1. cubic Ag2CuSn in Fm-3m: PBE atomic volume 18.1 Å3/atom
2. YSnSbS4, 2D sheet: r²SCAN hole effective mass m_h* harmonically averaged over directions 0.367 m_e
3. rock-salt strontium telluride: r²SCAN (remark: without LO-TO splitting) ω_max(Γ) 117 cm-1
4. monoclinic TiSi3O8 in C2: PBEsol computed bandgap energy 4.45 eV
5. NiTi in P21/m, -3% biaxial strain in the (010) plane: PBE atomic volume 13.5 Å3/atom; vs experiment: unstrained NiTi (P21/m): volume = 13.64 Å³/atom (diffraction)
6. cubic HfSi5N8 in F-43m: WC atomic volume 9.2 Å3/atom
7. monoclinic ordered GaP0.25As0.25Sb0.5 in Cm, (001) in-plane biaxial strain of -1.6%: optB88-vdW atomic volume 25.8 Å3/atom
8. trigonal ordered Cd0.5Zn0.5Se0.5Te0.5 in P3m1, (11-20) in-plane biaxial strain of +2.25%: PET-OMAD-S (machine-learned potential) energy relative to the unstrained structure 7.401 meV per atom, average in-plane normal stress (+ tensile, − compressive) 1.856 GPa
9. cubic Cs2AgLaCl6 in Fm-3m: revPBE (remark: doubtful: it includes the strain energy of another functional's geometry) formation energy from the elements -1.85 eV/atom
10. monoclinic SrMn2O4 in C2/c, ε_[100] = +1.5%, uniaxial: PBE (remark: doubtful) average electron effective mass 1.48 m_e
11. hexagonal SnTe2 (tin ditelluride) in P63mc: r²SCAN+D3(BJ) DOS near E_F (about ±0.2 eV) 0.318 states/eV per atom
12. α-chromia: LDA max. atomic spin moment m_s 2.188 μB; vs experiment: ordered moment = 2.8 μB (for Cr, 4.2 K)
13. monoclinic ordered WS0.75Te1.25 in Pm: r²SCAN+D3(BJ) atomic volume 23.9 Å3/atom
14. orthorhombic ordered Ta0.25Nb0.75C in Pmmm: PBEsol ρ_calc 9.583 g/cm3, average nearest-neighbour interatomic distance 2.216 Å, lattice parameter a 3.146 Å, length of lattice vector b 4.446 Å, c lattice constant 6.290 Å, average nearest-neighbor distance at the 6-coordinate C site 2.224 Å
15. trigonal Pb3Ge2Sn in P3m1: MACE-MPA-0 (machine-learned potential) (remark: doubtful: it relaxed to a cell whose proportions differ from the given one's by over 8%) formation energy from the elements 0.22 eV/atom
16. orthorhombic Bi2Ni2Al2O9 in Pbam: PBE+U atomic volume 12.7 Å3/atom
17. thortveitite-type yttrium disilicate: PBE+U computed bandgap energy 4.98 eV
18. tetragonal ScNbC2 in P4/mmm: r²SCAN DOS near E_F (about ±0.4 eV) 0.176 states/eV per atom
19. monoclinic ordered In0.5Ga0.5Sb in Cm: r²SCAN DOS near E_F (about ±0.2 eV) 0.382 states/eV per atom
20. wurtzite SnC in P63mc, -0.75% biaxial strain in the (0001) plane: PBE strain perpendicular to the (0001) plane 0.253 %
21. wurtzite aluminum antimonide, -4.5% (0001) biaxial strain, out-of-plane dimension fixed: PBE hole effective mass m_h* harmonically averaged over directions 0.234 m_e, energy relative to the unstrained structure 52.35 meV per atom, average in-plane normal stress (+ tensile, − compressive) -6.790 GPa; vs experiment: unstrained AlSb (F-43m): hole mass = 0.4 m_e
22. InTe in C2/m, +1.5% biaxial strain in the (001) plane: r²SCAN+D3(BJ) computed bandgap energy 0.23 eV; vs experiment: unstrained InTe (tetragonal TlSe-type, I4/mcm): band gap = 0.4 eV (77 K, scanning tunnelling spectroscopy)
23. monoclinic ordered In0.25Al0.75N in Cm, ε_[001] = +0.5%, uniaxial: PBE+D3(BJ) atomic volume 11.7 Å3/atom
24. hexagonal BaAu5 in P6/mmm: PET-OMAD-S (machine-learned potential) atomic volume 21.4 Å3/atom; vs experiment: volume = 21.23 Å³/atom (diffraction)
25. hexagonal TiS (titanium monosulfide) in P63/mmc, ε_[11-20] = +3%, uniaxial: vdW-DF-C09 computed bandgap energy 0.00 eV
26. rhombohedral C3Si5 in R3m: r²SCAN atomic volume 12.4 Å3/atom
27. triclinic Al5GaWO12 in P1, fixed Al5InWO12 cell: PBE average nearest-neighbour interatomic distance 1.898 Å, average nearest-neighbor distance at the 6-coordinate Ga site 2.079 Å
28. trigonal Fe5Co in P-3m1: PBE magnetization M 1.54 μ_B/atom
29. orthorhombic IrPtCu9Al in Imm2: MACE-MPA-0 (machine-learned potential) lowest zone-centre optic mode frequency (negative when imaginary) 76.05 cm-1
30. NiAs2O6 in P-31m: WC max. atomic spin moment m_s 1.609 μB; vs experiment: ordered moment = 2.11 μB (for Ni)
31. fct iron platinum, (001) in-plane biaxial strain of +1.6%: PBE atomic volume 14.2 Å3/atom; vs experiment: unstrained FePt (P4/mmm): volume = 13.70 Å³/atom (diffraction)
32. rhombohedral ordered Hf0.8Zr0.2N in R-3m, at p = 9 GPa: PBE DOS near E_F (about ±0.2 eV) 0.292 states/eV per atom